DFT results

Within GGA-PBEsol, ordered Sn0.5Ge0.25Si0.25 [Pmm2] (-0.75% biaxial strain in the (100) plane) is found to have a theoretical band gap of 0.0 eV.
N2OTaTi [Fmmm] was studied in GGA-PBE, where its theoretical band gap equals 0.0 eV.
Within r²SCAN, ordered Al0.75In0.25As [P-43m] (-1% uniaxial strain along [110]) is found to have a theoretical band gap of 1.8 eV.
Within GGA-PBE, Al2TaTi [Pmmm] (at 3 GPa) is found to have a theoretical band gap of 0.0 eV.
Within optB88-vdW, AlLa2O6Ru [C2/m] is found to have a theoretical band gap of 0.0 eV.
ordered Rb0.5Li0.5Se [P6_3/mmc] (on the lattice of KLiSe2) was studied in HSE06@PBE, where its theoretical band gap equals 1.6 eV.
S2SeTi3 [P-6m2] (-0.5% uniaxial strain along [0001]) was studied in GFN1-xTB (tight binding), where its theoretical band gap equals 0.0 eV.
AlGaIn2O6 [Cm] (+2.25% uniaxial strain along [010]) was studied in HSE06@PBE, where its theoretical band gap equals 3.5 eV.
Ge2Te5Y2 [P-3m1] (+3% biaxial strain in the (0001) plane) was studied in HSE06@PBE, where its theoretical band gap equals 1.1 eV.
Within HSE06@PBE, In2S6Zn3 [P3m1] (+1.2% biaxial strain in the (0001) plane) is found to have a theoretical band gap of 1.2 eV. Measurements on unstrained In2S6Zn3 (P3m1) find a band gap of 2.8 eV (optical absorption).
Within r²SCAN, ordered Hf0.5Ti0.5O2 [P2_1/m] is found to have a theoretical band gap of 3.3 eV. In the lab, Hf0.5Ti0.5O2 (orthorhombic, Pbcn) shows an optical gap of 3.42 eV (film, as deposited, indirect allowed transition, XPS Hf:Ti 0.48:0.52, optical absorption).
CuFeY [Imma] (+2% biaxial strain in the (001) plane, other dimensions held) was studied in GGA-PBE, where its theoretical band gap equals 0.0 eV.
InGa5As6 [Cm] was studied in HSE03, where its theoretical band gap equals 0.6 eV.
rhombohedral I3Sb [R-3] (at 2 GPa) was studied in HSE06@PBE, where its theoretical band gap equals 2.4 eV. Measurements on I3Sb (R-3) at ambient pressure find a band gap of 2.3 eV.
wurtzite GaAs [P63mc] was studied in GW (G0W0 from LDA), where its theoretical band gap equals 1.0 eV. Experiment gives GaAs (phase not stated) a band gap of 1.43 eV (low-temperature grown).
Within PBE+D3(BJ), Ga5PAs4 [I-4] (-0.75% biaxial strain in the (001) plane) is found to have a theoretical band gap of 0.5 eV. Experimentally, unstrained Ga5PAs4 (alloy, F-43m) has a band gap of 1.62 eV (300 K).
δ-GaSe [P63mc] was studied in HSE06@PBE, where its theoretical band gap equals 1.7 eV. In the lab, GaSe (P63mc) shows a band gap of 2.3 eV (film, 3 layers, 77 K, scanning tunnelling spectroscopy).
Within PBEsol+D3(BJ)+SOC, C2PTa [R3m] is found to have a theoretical band gap of 0.0 eV.
Within GW (G0W0 from LDA), CuAu-ordered GaP0.5As0.5 [P-4m2] is found to have a theoretical band gap of 1.6 eV. Experiment gives GaP0.5As0.5 (alloy, F-43m) a band gap of 2.05 eV.
BaCaO6Ti2 [Cmcm] (on the lattice of SrCaTi2O6) was studied in revPBE, where its theoretical band gap equals 1.9 eV.
Within r²SCANh, LuSc3Ga2Al2O12 [R3] (+2.4% uniaxial strain along [0001], other dimensions held) is found to have a theoretical band gap of 5.6 eV.
As2Ga4PSb [I-42m] was studied in r²SCAN, where its theoretical band gap equals 0.9 eV.
Within GGA-PBEsol, PtS2Se2Ti [P2/m] (remark: doubtful: the gap is so narrow that the bands may be crossed or inverted) is found to have a theoretical band gap of 0.1 eV.
Within RPBE, TaNbVN3 [P-6m2] (P-6m2 order with 14% unlike pairs) is found to have a theoretical band gap of 0.0 eV.
Within HSE06@PBE, CdI2-type I2Mg [P-3m1] (+2.4% biaxial strain in the (0001) plane) is found to have a theoretical band gap of 4.2 eV.
MnO7Sb2Zn [C2] was studied in HSEsol, where its theoretical band gap equals 1.6 eV.
GeSi5N8 [I-4] was studied in PBE+D3, where its theoretical band gap equals 3.6 eV.
Within GGA-PBE, Ge7Si5 [P3m1] (+3% biaxial strain in the (10-10) plane) is found to have a theoretical band gap of 0.0 eV.
cubic O2Zr [Fm-3m] was studied in PBE0@PBE, where its theoretical band gap equals 6.2 eV. Experimentally, it has a band gap of 5.8 eV (cubic fluorite, indirect).
Within GGA-PBE, Fe2Mn3Pt3 [P-4m2] (remark: not the ground state) is found to have a theoretical band gap of 0.0 eV.
AlN (-1.5% biaxial strain in the (0001) plane, other dimensions held) was studied in GW (G0W0 from PBE), where its theoretical band gap equals 5.9 eV. Measurements on unstrained AlN (2H wurtzite, P63mc) find a band gap of 6.3 eV (direct).
Au3InO2 [Cmme] was studied in GGA-PBE, where its theoretical band gap equals 0.0 eV.